Calculated properties

Compound, Space group, System, experiment, Functional, Remark, Result
RhGa2In, I-4m2, -, -, MACE-MPA-0 (machine-learned potential), -, heat of formation -0.2 eV per atom
ordered Mg₀.₂Zn₀.₈O, I-4m2, -, -, GGA-PBEsol, -, softest optical mode frequency at q = 0 (negative if unstable) 86.31 cm^-1
InGe₂, C2/m, -, -, DFT-LDA, -, DOS near E_F (about ±0.2 eV) 0.447 states/eV per atom; mean Fermi velocity ⟨v_F⟩ 11.74 10⁵ m/s
MgHg3S4, C2/m, -, -, r2SCAN meta-GGA, doubtful: two programs disagree under PBEsol, electron band mass 0.34 m_0
MnAl, P4/mmm, at 10 gigapascals, -, HISS, -, net magnetization 1.8 μB/atom
BaPtNi, Imma, -, -, HSE06 hybrid DFT, -, cell volume per atom 20 A^3/atom
CeSH, P6₃/mmc, -, -, MGGAC, -, net magnetization 0.3 μB/atom
rock-salt SnSe, Fm-3m, +1.2% uniaxial strain along [110], unstrained SnSe (Pnma): band gap = 0.9 eV (approximate), BEEF-vdW, -, computed band-gap energy 0.0 eV
BaHOI, P6₃mc, -, -, PBEsol+D3(BJ), doubtful: it includes the strain energy of another functional's geometry, heat of formation -2.1 eV per atom
BaSrSbCl, R3m, -, -, r2SCAN meta-GGA, -, cell volume per atom 38 A^3/atom
SiC₃O₈, C2, -, -, r2SCAN meta-GGA, doubtful, harmonic average of the effective mass of holes over crystal directions 2.802 m_0
Pd₁₀CoNi, I4/mmm, -, -, PET-OMat-S (machine-learned potential), -, Voigt–Reuss–Hill shear modulus 54.60 GPa; polycrystalline Young's modulus (Hill) 147.1 GPa; elastic constant C11 204.3 GPa; elastic constant C12 137.5 GPa; elastic constant C13 139.8 GPa; elastic constant C33 197.1 GPa
SrCa₂LaNi, P4/mmm, -, -, HSE06 hybrid DFT, -, DOS near E_F (about ±0.2 eV) 0.548 states/eV per atom; Voigt–Reuss–Hill shear modulus 16.21 GPa; polycrystalline Young's modulus (Hill) 40.46 GPa; elastic constant C11 44.32 GPa; elastic constant C12 11.85 GPa; elastic constant C13 18.40 GPa
ordered Mg₀.₄Cd₀.₆Te, R3m, "-3% equibiaxial strain in (10-10), other strain components zero", -, GGA-PBEsol, -, softest optical mode frequency at q = 0 (negative if unstable) 17.53 cm^-1
CdHgZn5S7, R3m, -, -, GGA-PBEsol, -, heat of formation -0.7 eV per atom
CaLaAuCu, F-43m, -, -, HSE06 hybrid DFT, -, DOS near E_F (about ±0.2 eV) 0.549 states/eV per atom; mean Fermi velocity ⟨v_F⟩ 5.883 10⁵ m/s
FeSi-type RuSi, P213, "+1% uniaxial strain along [110], other dimensions held", -, SOGGA11, -, softest optical mode frequency at q = 0 (negative if unstable) 166.6 cm^-1
CaCu₂Al, R-3m, -, -, r2SCAN meta-GGA, -, cell volume per atom 19 A^3/atom
CsK₂BiF₆, R3, -, -, PET-MAD-S 1.6 (machine-learned potential), -, incompressibility 26 GPa
AlYZn₄, P6/mmm, -, -, HSE06 hybrid DFT, without LO-TO splitting, top zone-centre optical mode 216 cm^-1
NbPt2, Fd-3m, -, -, SCAN, -, heat of formation -0.5 eV per atom
MgIr₂Ga, P4/mmm, -, -, BLYP, doubtful: it includes the strain energy of another functional's geometry, heat of formation -0.4 eV per atom
double perovskite LiLa₂NbO₆, -, -, -, HSE06 hybrid DFT, -, computed band-gap energy 5.2 eV
Na₂LaTlI₆, R3, at 3 gigapascals, -, DFT-LDA, -, computed minimum direct band gap 2.787 eV
MnCo₂AuN, P4/mmm, -, -, r2SCAN+rVV10, -, net magnetization 1.4 μB/atom
PbMg₄Te₃Se₂, C2/m, -, -, HSE06 hybrid DFT, -, cell volume per atom 25 A^3/atom
Ta3VMo2, P4/mmm, -, -, HISS+SOC, -, DOS near E_F (about ±0.2 eV) 0.747 states/eV per atom
ordered Ta₀.₇₅Nb₀.₂₅Rh, I4/mmm, -, -, HSE06 hybrid DFT, -, computed band-gap energy 0.0 eV
CaCoCu₂O₄, P4/mmm, -, -, r2SCAN meta-GGA, doubtful, heat of formation -1.4 eV per atom
Ba₂In₂O₅, P4/mmm, -, "Ba2In2O5 (Ima2): optical gap = 2.94 eV (at an unstated temperature, by diffuse reflectance spectroscopy, on a polycrystal)", r2SCAN+rVV10, -, computed band-gap energy 0.7 eV
PI₃, P-1, -, -, evGW0@r2SCAN, -, computed band-gap energy 3.6 eV
V2CPb, P63/mmc, on the lattice of V2CSn, -, GGA-PBEsol, -, DOS near E_F (about ±0.2 eV) 0.704 states/eV per atom